First-principles data

Co4K3O8 in P-4; r2SCAN+U; density 3.33 g cm⁻³
lithium cobalt silicate (Li2CoSiO4) in I-42m; r2SCAN+U; E_f -2.42 eV per atom
FeGa2O3(PO4) in Cm; r2SCAN+U; V/N 11.3 Å^3/atom
AuAgBr4 in P2_1/c; rev-vdW-DF2; E_f -0.17 eV per atom
NaClF4 in C2/m; DFT-r2SCAN; G 12 GPa; elastic modulus 32 GPa
Ca3SbCl3 in Pm-3m; a fit to the RPA's screening (on r2SCAN's bands); inverse screening length 1.18 Å⁻¹
TiSbI3Cl4 in R-3; DFT-HSE06; calculated smallest direct gap 2.35 eV
TaHfLuO6 in Imm2; DFT-HSE06; calculated smallest direct gap 4.13 eV
NaTi2N3 in Cmc21; DFT-r2SCAN; V/N 13.4 Å^3/atom
CrAsTe3 in C2/m; r2SCAN+rVV10; magnetic moment 0.00 Bohr magnetons per atom
cubic Ti2MgO4; DFT-r2SCAN (remark: the magnetic order is undecided); highest magnetic moment on any atom 0.65 Bohr magnetons
RuGd2Ge2 in C2/m; DFT-r2SCAN; density 8.83 g cm⁻³; signed distance to the hull of all other phases (positive above) -19 meV/atom; cohesive energy Ec 5.24 eV per atom; total density of states (TDOS) at EF 0.47 per eV per atom
NaSiBO4 in P63, no spin; DFT-r2SCAN; E_f -2.70 eV per atom
FeTl3Cl5 in I422; r2SCAN+U+rVV10; E_f -1.17 eV per atom
Ag2Ba in P6/mmm; DFT-r2SCAN; magnetic moment 0.00 Bohr magnetons per atom
PtSbAs in P2_13; DFT-r2SCAN; magnetic moment 0.00 Bohr magnetons per atom
SnCo2Ti2 in P4/mbm; DFT-r2SCAN; density 7.47 g cm⁻³; signed distance to the hull of all other phases (positive above) 84 meV/atom; cohesive energy Ec 4.73 eV per atom; total density of states (TDOS) at EF 0.44 per eV per atom
sodium chloride (NaCl) in I4/mmm; DFT-r2SCAN; density 1.43 g cm⁻³; signed distance to the hull of all other phases (positive above) 75 meV/atom; cohesive energy Ec 3.21 eV per atom [measured: NaCl (Fm-3m): cohesive energy 3.32 eV per atom (six-coordinate structure); NaCl (halite, Fm-3m): density 2.16 g/cm³ (298 K)]
Sr2CrMoO6 in C2/m; r2SCAN+U; E_f -2.73 eV per atom
Cr5CdS8 in I-4m2; DFT-r2SCAN; highest magnetic moment on any atom 3.29 Bohr magnetons; volume magnetization μ0M 0.71 T; energy of the lowest non-ferromagnetic order relative to the ferromagnetic state 5 meV per magnetic atom
OsTeSe in Pmn21; DFT-HSE06; calculated smallest direct gap 1.65 eV
Ag4TiLi3 in P4/nmm; DFT-r2SCAN; E_f -0.07 eV per atom
CdSbS2Br in C2/m; DFT-r2SCAN; V/N 25.3 Å^3/atom [measured: volume 24.56 Å³/atom (293 K, diffraction)]
V2Cu3Rb2S8 in C2; DFT-r2SCAN; V/N 24.3 Å^3/atom